Calculated properties

Si5Ge7 in No. 8, P = 1 GPa
functional: GFN1-xTB (tight binding)
remark: doubtful: the gap is so narrow that the bands may be crossed or inverted
calculated Eg^dir: 0.037 eV

Sc2PdIn in No. 216
functional: MACE-MPA-0 (machine-learned potential)
minimum optical phonon frequency ω_min at the Γ point (imaginary modes negative): 107.5 cm-1

TiSiO4 in No. 164, P = 8 GPa
functional: DFT-r2SCAN
electron effective mass: 1.27 mₑ

A15 Ti3Ir in No. 223, -2% (111) biaxial strain
functional: MACE-MPA-0 (machine-learned potential)
energy difference ΔE with respect to the unstrained lattice: 8.406 meV/atom
average in-plane stress (tensile positive): -4.729 GPa

InAlO3 in No. 155, -3.6% (10-10) biaxial strain
functional: MACE-MPA-0+D3(BJ) (machine-learned potential)
volume per atom: 10.2 Å³/atom

Nb3Al3C5 in No. 194
functional: DFT-PBEsol
ΔHf: -0.32 eV/atom

Ca3AsPO8 in No. 160, uniaxial [11-20] strain of +2%
functional: DFT-PBEsol
volume per atom: 12.1 Å³/atom

Zn8S5Se3 in P3m1
functional: PET-OMat-S (machine-learned potential)
minimum optical phonon frequency ω_min at the Γ point (imaginary modes negative): 28.98 cm-1

Rb3PbMn2F9 in No. 123
functional: PBE+U
maximum local spin moment: 4.680 Bohr magnetons

ordered CdCl1.5Br0.5 in No. 187
functional: PBEsol+D3(BJ)
remark: without LO-TO splitting
maximum zone-center phonon frequency (no LO-TO splitting): 308 cm-1

BaO in P4/nmm
functional: r2SCAN+D3(BJ)
electron effective mass: 0.75 mₑ
experimental value: BaO (phase not stated): electron mass = 0.86 m_e (500 to 700 K, polaron, Hall mobility)

Ba3Sc2S6 in No. 139
functional: DFT-PBE
elastic constant C13: 24.41 GPa
elastic constant C33: 81.96 GPa
elastic constant C44: 17.78 GPa

A15 Mo3Ga, uniaxial [001] strain of -0.75%
functional: DFT-PBE
calculated band-gap energy: 0.00 eV
experimental value: unstrained Mo3Ga (Pm-3n): band gap = 0 eV (a metal, no gap)

Y3Sc2InN6 in No. 8, +2% (001) biaxial strain
functional: DFT-PBEsol
maximum first-shell In–neighbour separation r_max: 2.598 Å
ε⊥ (normal to the (001) plane): -1.156 %

ordered W0.25Mo0.75Te2 in No. 44, uniaxial [010] strain of -2.4%
functional: rev-vdW-DF2
volume per atom: 24.9 Å³/atom

gamma-TiAl
functional: MEAM (force field)
minimum optical phonon frequency ω_min at the Γ point (imaginary modes negative): 233.6 cm-1

Sr4Mg3CoF16 in No. 8
functional: PBE+U
ΔHf: -3.84 eV/atom

ordered SnS0.4Se0.6 in No. 12
functional: DFT-PBEsol
D_calc: 5.882 g cm⁻³
mean nearest-neighbour (NN) spacing: 2.904 Å
cell parameter a: 13.76 Å
b lattice parameter: 4.153 Å
c lattice constant: 10.15 Å
β (conventional cell): 119.4 deg

CsSnI2Br perovskite in P4/mmm, +1.5% uniaxial strain along [100]
functional: DFT-PBEsol
minimum optical phonon frequency ω_min at the Γ point (imaginary modes negative): -72.24 cm-1

MgCoPCl in I-4m2
functional: MACE-MPA-0 (machine-learned potential)
remark: not the ground state; without LO-TO splitting
maximum zone-center phonon frequency (no LO-TO splitting): 386 cm-1

MgZnO2 in R-3m, -1% biaxial strain in the (0001) plane
functional: DFT-PBE
ε⊥ (normal to the (0001) plane): 0.573 %

GeZnO2 in No. 99
functional: rev-vdW-DF2
minimum optical phonon frequency ω_min at the Γ point (imaginary modes negative): 56.20 cm-1

cubic GaN, P = 4 GPa
functional: PET-OMat-S+D3(BJ) (machine-learned potential)
polycrystalline shear modulus in the Voigt-Reuss-Hill approximation: 108.1 GPa
Young's modulus (Voigt–Reuss–Hill average): 273.3 GPa
elastic constant C11: 278.6 GPa
elastic constant C12: 149.9 GPa
elastic constant C44: 153.1 GPa
experimental value: GaN (F-43m): Young's modulus = 293 GPa (film, Berkovich nanoindentation), C12 = 149 GPa (film, 515 nm, 295 K, surface Brillouin scattering), C44 = 157.7 GPa (film, 515 nm, 295 K, surface Brillouin scattering); GaN (F-43m) at ambient pressure: C11 = 285 GPa (4.7 K, picosecond acoustics); GaN (P63mc) at ambient pressure: shear modulus = 118 GPa

AlGa2N3 in No. 44, P = 8 GPa
functional: PET-OMat-S (machine-learned potential)
volume per atom: 10.9 Å³/atom

W6PtAl in No. 200, +1.5% (001) biaxial strain
functional: PET-OMAD-S (machine-learned potential)
volume per atom: 15.7 Å³/atom

Na2PtO2 in No. 71, ε = +1.5% along [001], all other strain components zero
functional: DFT-PBE
energy difference ΔE with respect to the unstrained lattice: 0.910 meV/atom
uniaxial stress (+ tensile, − compressive): 1.614 GPa

ZrSiC2 in No. 160, uniaxial [0001] strain of -0.8%
functional: DFT-PBEsol
cell parameter a: 3.294 Å
c lattice constant: 16.75 Å
D_calc: 4.538 g cm⁻³
mean nearest-neighbour (NN) spacing: 1.966 Å
shortest Zr–neighbor distance in the first coordination shell: 2.109 Å
maximum first-shell Zr–neighbour separation r_max: 2.228 Å

Pd4GeSi in P-6m2, at 3 GPa
functional: DFT-PBE
mean density of states in a window of roughly ±0.2 eV centred on EF: 0.497 states/eV per atom

Be5Hf in No. 191
functional: vdW-DF-cx
volume per atom: 10.2 Å³/atom

Hf2ZrTiO8 in No. 3, uniaxial [001] strain of +0.8%
functional: DFT-PBE
maximum first-shell O–neighbour separation r_max: 2.180 Å
average strain perpendicular to the loading direction: -0.296 %

ZrGeO4 in No. 115, P = 3 GPa
functional: DFT-PBEsol
volume per atom: 10.4 Å³/atom
experimental value: ZrGeO4 (I41/a) at ambient pressure: volume = 10.41 Å³/atom (diffraction)

GaAlAsSb in P3m1, -1.5% biaxial strain in the (0001) plane
functional: PBE+D3
minimum optical phonon frequency ω_min at the Γ point (imaginary modes negative): 45.89 cm-1